crystal & symmetry & system & theory & average volume per atom [Å³/atom] & observed \\
\hline
Hg2TeS & Cm & - & Stillinger-Weber (force field) & 29.0 & - \\
Mg2Br3I & P3m1 & pressurized to 3 GPa & DFT-LDA & 24.3 & - \\
BiSe & Fm-3m & pressurized to 1 GPa & DFT (PBE) & 28.7 & BiSe (Fm-3m) at ambient pressure: volume 26.87 Å³/atom (diffraction) \\
NaCl-type ScAs & - & - & DFT (PBEsol) & 19.8 & volume 20.39 Å³/atom (diffraction) \\
CoNi2Si6 & P-3m1 & biaxially strained by -1.5% in the (0001) plane & revPBE & 13.1 & - \\
MnP-type NiGe & - & -0.8% [100] uniaxial strain & DFT (PBEsol) & 13.1 & unstrained NiGe (Pnma): volume 13.40 Å³/atom (diffraction) \\
TiMoRu2 & P4/mmm & +3% [001] uniaxial strain & DFT (PBE) & 14.8 & - \\
Ga2AlP2As & P3m1 & - & GFN1-xTB (tight binding) & 22.4 & - \\
L12 NbZn3 & Pm-3m & - & r2SCAN meta-GGA & 14.9 & volume 15.22 Å³/atom (diffraction) \\
KLiS2 & P63/mmc & - & MACE-MPA-0+D3(BJ) (machine-learned potential) & 22.1 & - \\
ScIn2AlO6 & R3 & - & DFT (PBE) & 11.7 & - \\
Hf4NbC5 & R-3m & - & DFT (PBE) & 12.3 & - \\